Formula; Symmetry; System; lab value; Method; Result
In4SbN3; P-43m; -; -; DFT (LDA); "theoretical density 6.877 g cm⁻³; average nearest-neighbour interatomic distance 2.269 Å; a-axis length 5.318 Å; N-site bond length averaged over the 4 nearest neighbours 2.221 Å"
Ca2SiN2Cl2; C2/m; at 2 GPa; -; DFT-PBE; "theoretical density 2.527 g cm⁻³; average nearest-neighbour interatomic distance 2.161 Å; Ca-site bond length averaged over the 3 nearest neighbours 2.385 Å"
BaLuAl4Ge4; P2/m; -; -; DFT-PBE; "theoretical density 5.174 g cm⁻³; average nearest-neighbour interatomic distance 2.656 Å; a-axis length 7.130 Å; b 4.284 Å; cell parameter along the c axis 7.468 Å; β angle of the conventional unit cell 90.20 °"
NaAlSSe; R3m; -; -; DFT (LDA); "theoretical density 2.740 g cm⁻³; average nearest-neighbour interatomic distance 2.316 Å; a-axis length 3.941 Å; cell parameter along the c axis 21.76 Å; Na-site bond length averaged over the 4 nearest neighbours 2.648 Å"
ZrTi2S6; P-3m1; -; -; rev-vdW-DF2; "theoretical density 3.487 g cm⁻³; average nearest-neighbour interatomic distance 2.475 Å; a-axis length 3.491 Å; cell parameter along the c axis 17.12 Å; Ti-site bond length averaged over the 6 nearest neighbours 2.444 Å"
In2NSb; P3m1; -; -; DFT-r2SCAN; "theoretical density 6.327 g cm⁻³; average nearest-neighbour interatomic distance 2.325 Å; a-axis length 3.393 Å; cell parameter along the c axis 9.618 Å; N-site bond length averaged over the 4 nearest neighbours 2.142 Å"
Ga2TaNbN4; P-6m2; -; -; DFT-PBE; "theoretical density 9.519 g cm⁻³; average nearest-neighbour interatomic distance 2.147 Å; a-axis length 2.985 Å; cell parameter along the c axis 10.61 Å; Ga-site bond length averaged over the 6 nearest neighbours 2.119 Å"
Sr2ZrGeO6; Amm2; -; -; DFT-PBEsol; "theoretical density 5.666 g cm⁻³; average nearest-neighbour interatomic distance 2.051 Å; a-axis length 7.750 Å; b 5.724 Å; cell parameter along the c axis 5.748 Å; Sr-site bond length averaged over the 5 nearest neighbours 2.708 Å"
K2AgAs; P6_3/mmc; -; -; DFT-PBEsol; "theoretical density 3.865 g cm⁻³; average nearest-neighbour interatomic distance 3.037 Å; a-axis length 4.804 Å; cell parameter along the c axis 11.22 Å; Ag-site bond length averaged over the 3 nearest neighbours 2.773 Å"
Hg5Te3S2; I4/mmm; -; -; DFT-PBEsol; "theoretical density 9.708 g cm⁻³; average nearest-neighbour interatomic distance 2.800 Å; a-axis length 4.128 Å; cell parameter along the c axis 29.11 Å; d_avg (Hg site to first-shell neighbours) 2.878 Å"
GaTaCGe; R3m; -; -; DFT-PBE; "theoretical density 8.029 g cm⁻³; average nearest-neighbour interatomic distance 2.162 Å; a-axis length 3.363 Å; cell parameter along the c axis 21.25 Å; Ta-site bond length averaged over the 3 nearest neighbours 2.091 Å"
B4NPSb2; R3m; -; -; DFT-PBEsol; "theoretical density 5.123 g cm⁻³; average nearest-neighbour interatomic distance 1.926 Å; a-axis length 3.373 Å; cell parameter along the c axis 32.75 Å; d_avg (B site to first-shell neighbours) 2.039 Å"
cotunnite-type lead bromide; Pnma; -; density 6.67 g/cm³, a = 8.059, b = 4.732, c = 9.54 Å (diffraction, on the paper's own axes); DFT-PBEsol; "theoretical density 6.818 g cm⁻³; average nearest-neighbour interatomic distance 2.974 Å; a-axis length 7.951 Å; b 4.679 Å; cell parameter along the c axis 9.610 Å; d_avg (Br site to first-shell neighbours) 3.108 Å"
Sc2Ge2S5; P-3m1; -; -; rev-vdW-DF2; "theoretical density 3.533 g cm⁻³; average nearest-neighbour interatomic distance 2.597 Å; a-axis length 3.760 Å; cell parameter along the c axis 15.18 Å; d_avg (S site to first-shell neighbours) 2.654 Å"
In3AlAs4; Pmmm; -; -; DFT-PBEsol; "theoretical density 6.328 g cm⁻³; average nearest-neighbour interatomic distance 2.821 Å; a-axis length 3.797 Å; b 4.096 Å; cell parameter along the c axis 11.32 Å; As-site bond length averaged over the 8 nearest neighbours 2.894 Å"
Ba2TiTaO6; P4/mmm; -; -; DFT-r2SCAN; "theoretical density 7.466 g cm⁻³; average nearest-neighbour interatomic distance 2.173 Å; a-axis length 4.051 Å; cell parameter along the c axis 8.127 Å; Ba-site bond length averaged over the 12 nearest neighbours 2.869 Å"